Within optB88-vdW, MoSeTe (P3̄m1) (+1% isotropic strain within the (0001) plane) is found to have a computed direct gap Eg,dir of 1.138 eV. Within HSE06@PBE, O₅Ta₂ (Pbam) (+2.25% shear, axes [010] and [100]) is found to have a computed direct gap Eg,dir of 4.814 eV. As measured, unstrained O5Ta2 (Amm2) has a band gap of 4.0 eV (powder, diffuse reflectance). Within PBE+D3(BJ), CdPTe₃ (C2/m) is found to have a computed direct gap Eg,dir of 0.548 eV. O₂PbSeZr (P4/mmm) (using the BaZrO₂Se cell parameters) was studied in GGA-PBEsol, where its computed direct gap Eg,dir equals 1.205 eV.